LiScS2 [R-3m], at 8 GPa; GGA-PBEsol; mean atomic volume 15.6 Å³/atom
rock salt calcium selenide [Fm3̄m], +1.2% equibiaxial strain in (001); SevenNet-0 (machine-learned potential); mean atomic volume 27.0 Å³/atom
cubic zinc(II) sulfide; GGA-PBEsol; mean atomic volume 19.2 Å³/atom [measured: volume 19.09 Å³/atom (diffraction)]
C1 Hf1 N1 Nb1 [P3m1]; GGA-PBE; mean atomic volume 11.5 Å³/atom